Calculated properties

HSE06 predicts that GaGe2P in I-42d (remark: doubtful: it includes the strain energy of another functional's geometry) has a formation enthalpy of -0.06 eV atom⁻¹.

r²SCAN predicts that ZrAuZn4 in #191 (+0.8% isotropic strain within the (11-20) plane) has an out-of-plane strain normal to (11-20) of -0.575 %.

PET-OMat-S (machine-learned potential) predicts that Y4Fe4B3C in #107 (remark: doubtful: it relaxed to a cell whose proportions differ from the given one's by over 8%) has a compression modulus of 61 GPa.

LDA predicts that HfTi2S6 in #162 (-1.5% isotropic strain within the (0001) plane) (remark: without LO-TO splitting) has a highest optical phonon frequency at Γ of 371 cm-1.

PBEsol gives CuAg in P-6m2 (remark: without LO-TO splitting) a highest optical phonon frequency at Γ of 218 cm-1.

QSGW gives CsRbSn2O3 in #166 (at 6 GPa) a calculated E_gap of 2.01 eV.

LDA predicts that ScZnGaAl in Pmmm has a density of states N(E) averaged over approximately E_F ± 0.2 eV of 0.296 states/eV per atom and a mean magnitude of the group velocity on the Fermi surface of 7.547 10⁵ m/s.

r²SCAN predicts that Fr2K3I2Br3 in #12 has a lowest optical phonon frequency at Γ (imaginary shown as negative) of 23.13 cm-1, a one-third of the trace of the high-frequency dielectric tensor of 2.569 and a static refractive index n(0) averaged over directions of 1.603.

HSE12 predicts that half-Heusler MgPtSb in F-43m has a calculated E_gap of 0.00 eV.

HSE06 gives Cs2Ag2SeTe in #99 a calculated E_gap of 1.67 eV.

When unstrained GeSe2O6 (P21/c) is measured, the band gap is 5.27 eV (powder, optical diffuse reflectance). PBEsol0 gives GeSe2O6 in #14 (+1% isotropic strain within the (100) plane) a calculated direct band gap of 6.499 eV.

PET-OMat-S (machine-learned potential) predicts that Ti6Ga2P in #189 has an atomic volume of 16.1 A^3/atom.

LDA predicts that TiWC in #109 has a calculated E_gap of 0.00 eV.

HSE03 gives Sr3InO in #221 (-2% isotropic strain within the (001) plane) (remark: doubtful) an energy relative to the unstrained structure of 3.213 meV atom⁻¹.

HISS gives CdHg4Se2Te3 in #119 an atomic volume of 32.2 A^3/atom.

PBEsol gives LaAuZn2Ge in #42 a lattice parameter a of 5.975 Å, a b of 5.980 Å, a lattice parameter c of 10.98 Å, a ρ of 9.130 g/cm3, a mean nearest-neighbour (NN) spacing of 2.679 Å and an average bond length from Au to its 5 closest atoms of 2.565 Å.

LDA predicts that ordered Cs1.5Li1.5P in #166 has a modulus of rigidity (Hill average) of 6.37 GPa, an E_VRH of 17.25 GPa, an elastic constant C11 of 31.81 GPa, an elastic constant C12 of 12.21 GPa and an elastic constant C13 of 14.78 GPa.

LDA (VWN) gives AgCuZn4 in P4/mmm a density of states N(E) averaged over approximately E_F ± 0.2 eV of 0.330 states/eV per atom.

When unstrained Cu2ZnSnSe4 (I-42m) is measured, the volume is 22.93 Å³/atom (diffraction). PBEsol predicts that CZTSe (Cu2ZnSnSe4) in #121 (-0.8% uniaxial deformation along [110]) has an atomic volume of 22.6 A^3/atom.

r²SCAN predicts that RbBe2F5 in #5 has a static relative permittivity of 4.5.

PBEsol gives Rb2NaZnF6 in #225 (remark: without LO-TO splitting) a highest optical phonon frequency at Γ of 442 cm-1.

v2-sregTM predicts that CsMgSbCl6 in #149 has an electron effective mass m* of 1.40 m0.

HISS predicts that Hf2ZrCrN2 in Amm2 (remark: doubtful) has an atomic volume of 14.7 A^3/atom.

PBEsol predicts that Hf2Ir6C in #225 has a lowest optical phonon frequency at Γ (imaginary shown as negative) of 98.31 cm-1, a λ_ep of 0.256 and an average distance an electron travels between collisions at room temperature of 7.942 nm.